As measured, Ti2O3 (R-3c) has c = 13.61 Å (α).
Task: estimate the r2SCAN result for corundum-type titanium sesquioxide.
Answer: lattice constant c 13.745 Å

When NdAlGe (I41md) is measured, a = 4.231, c = 14.636 Å (tetragonal LaPtSi type, 173 K, single crystal x-ray diffraction).
Q: What does r2SCAN give for tetragonal NdAlGe (I4₁md)?
A: The lattice constant c is 14.662 Å.

As measured, RhGa3 (P42/mnm) has a = 6.481, c = 6.527 Å (powder XRD).
Q: What does r2SCAN give for RhGa3 (P42/mnm)?
A: The lattice constant c is 6.593 Å.

In experiments on AgAlS2 (I-42d), a = 5.707, c = 10.28 Å (chalcopyrite, 298 K).
Task: estimate the r2SCAN result for chalcopyrite AgAlS2 (I-42d).
Answer: lattice constant c 10.351 Å

When KBH4 (P42/nmc) is measured, a = 4.684, c = 6.571 Å (low-temperature tetragonal, below 197 K).
Q: What does PBEsol give for KBH4 (P42/nmc)?
A: The lattice constant c is 6.517 Å.

Measurements on PtSn (P63/mmc) find a = 4.1, c = 5.432 Å (niggliite).
Task: estimate the PBE result for hexagonal PtSn.
Answer: lattice constant c 5.510 Å

As measured, RbTbSe2 (R-3m) has a = 4.22, c = 23.631 Å (153 K, diffraction).
Task: estimate the PBE result for rhombohedral RbTbSe₂ (R-3m).
Answer: lattice constant c 23.997 Å

In the lab, ReB2 (P63/mmc) shows a = 2.9, c = 7.476 Å (powder X-ray diffraction).
Q: What does r2SCAN give for hexagonal rhenium diboride?
A: The lattice constant c is 7.462 Å.